compound; symmetry; case; theory; remark; result; expt.
ordered Cd₀.₈₇₅Zn₀.₁₂₅S; P3m1, trigonal; -; GGA-PBEsol; -; average volume per atom 24.1 Å^3/atom; -
Hf₂Nb; P3̄m1, trigonal; -; PET-OMat-S (machine-learned potential); -; enthalpy of formation 0.15 eV per atom; -
ordered GaP₀.₅As₀.₅; P3m1, trigonal; +3% biaxial strain in the (0001) plane; HSE06@PBE; -; calculated direct band gap 1.236 eV; GaP0.5As0.5 (alloy, F-43m): smallest direct gap = 2.04 eV (polycrystal, 1e+17 carriers per cm³, 300 K, electroreflectance)
rock salt LuS; -; -; GGA-PBE; -; average volume per atom 19.6 Å^3/atom; volume = 18.82 Å³/atom (diffraction)
anatase HfO₂; -; -; GGA-PBEsol; -; lowest Γ-point phonon frequency excluding acoustic modes (imaginary reported as negative) 115.3 1/cm; -
ordered InP₀.₇₅Sb₀.₂₅; Cm, monoclinic; -; DFT-LDA; -; calculated band gap 0.00 eV; -
SnCdS₂; P4/mmm, tetragonal; +1% uniaxial strain along [100]; r²SCAN; -; lowest Γ-point phonon frequency excluding acoustic modes (imaginary reported as negative) 43.88 1/cm; -
Li6TeO6; R-3; -; DFT-LDA; -; electron effective mass 0.76 m0; -
ZrMoS₄; P6̄m2, hexagonal; on the lattice of ZrMoSe4; DFT-LDA; doubtful; density of states N(E) averaged over approximately E_F ± 0.2 eV 0.211 states/eV per atom; -
ordered Hf₀.₅Zr₀.₅N; P4/mmm, tetragonal; -; GGA-PBE; -; average volume per atom 12.0 Å^3/atom; -
TiSTe; -; free-standing 2D crystal, +1.5% uniaxial strain in its plane, at right angles to a shortest lattice vector, other dimensions held; GGA-PBEsol; -; "⟨d_NN⟩ 2.519 Å; distance between the outermost atomic planes 3.753 Å; shortest center-to-vertex distance in the Ti coordination polyhedron 2.405 Å; longest Ti–X distance (X = first-shell neighbor) 2.417 Å"; -
wurtzite BP; -; -; SCAN; without LO-TO splitting; highest Γ-point phonon frequency 822 1/cm; BP (zinc blende, F-43m): highest zone-centre phonon = 794 cm⁻¹ (300 K, Raman scattering)
GaAs; P6₃/mmc, hexagonal; -; GGA-PBE; -; average volume per atom 20.4 Å^3/atom; GaAs (F-43m): volume = 22.59 Å³/atom (diffraction)
C₃Si; P3m1, trigonal; -; GGA-PBE; without LO-TO splitting; highest Γ-point phonon frequency 1090 1/cm; -
NbVWS₈; Cm, monoclinic; at 1 GPa; DFT-LDA; -; average volume per atom 24.1 Å^3/atom; -
MoVC; P3m1, trigonal; on the lattice of TaVC; GGA-PBE; -; "density of states N(E) averaged over approximately E_F ± 0.2 eV 0.548 states/eV per atom; average Fermi velocity 4.132 10⁵ m/s; Drude ħω_p (rms average over x, y and z) 4.702 eV; intraband plasma frequency ω_p (E ∥ ab) 4.508 eV; intraband plasma energy for polarisation parallel to the c axis 5.069 eV; ⟨ρλ⟩ (orientational average) 10.21 10⁻¹⁶ Ω m²"; -
Cd₂PtZn; P4/mmm, tetragonal; -; GGA-PBE; -; "density of states N(E) averaged over approximately E_F ± 0.2 eV 0.341 states/eV per atom; average Fermi velocity 9.736 10⁵ m/s"; -
rutile SnO₂; P4₂/mnm, tetragonal; -; r²SCAN; -; calculated band gap 1.77 eV; band gap = 3.3 eV (powder, diffuse-reflectance absorption edge)
Zr₃Mo₃CN₅; P3m1, trigonal; -; AM05; -; density of states N(E) averaged over approximately E_F ± 0.4 eV 0.537 states/eV per atom; -
ordered SrZr₀.₅Ti₀.₅O₃; P4/mcc, tetragonal; -; RPBE+U; -; electron effective mass 0.81 m0; -
In₅AlSb₆; Cm, monoclinic; -; GGA-PBE; -; average volume per atom 35.4 Å^3/atom; -
Fe₅CoNi₄; P2/m, monoclinic; +0.5% biaxial strain in the (001) plane; PET-OMat-S (machine-learned potential); -; average volume per atom 11.3 Å^3/atom; -
SnMoO5; P21/m; -; HSE06@PBE; -; calculated direct band gap 4.556 eV; -
NbSi₅C₆; P3m1, trigonal; -1.6% biaxial strain in the (0001) plane; GGA-PBEsol; -; out-of-plane strain ε_⊥ for the (0001) orientation 0.546 %; -
rutile-type NiF₂; -; +0.8% biaxial strain in the (001) plane; MACE-MPA-0 (machine-learned potential); -; "strain energy E_s 0.655 meV per atom; half-trace of the in-plane stress tensor (compression negative) 1.206 GPa"; -
In₂GaP₃; I4̄m2, tetragonal; -1% biaxial strain in the (001) plane; GGA-PBEsol; -; lowest Γ-point phonon frequency excluding acoustic modes (imaginary reported as negative) 60.32 1/cm; -
TiV₃O₈; P2/m, monoclinic; +1% biaxial strain in the (001) plane, other dimensions held; DFT-LDA; -; magnetic moment per atom 0.25 μB/atom; -
FeNiB₂; Amm2, orthorhombic; -; vdW-DF2; -; "density of states N(E) averaged over approximately E_F ± 0.2 eV 0.374 states/eV per atom; average Fermi velocity 3.579 10⁵ m/s; spin polarization around the Fermi energy 12.62 %; maximum spin magnetic moment on a single atom 1.186 Bohr magnetons"; -
AlGa₂N₃; Cmc2₁, orthorhombic; +3.6% uniaxial strain along [010]; PET-OMat-S+D3(BJ) (machine-learned potential); -; "strain energy E_s 13.28 meV per atom; uniaxial stress σ (positive in tension) 10.63 GPa"; -
AlN; Fm3̄m, cubic; -; HSE; -; calculated band gap 6.07 eV; AlN (P63mc): band gap = 6.1 eV (direct)
ordered Si₀.₅Ge₀.₅; I4̄m2, tetragonal; -; GFN1-xTB (tight binding); -; average volume per atom 17.9 Å^3/atom; -
SnBiSbTe4; -; sheet, +3% uniaxial strain in its plane, at right angles to a shortest lattice vector; HSE06@PBE; -; conduction band minimum below the vacuum level 4.47 eV; -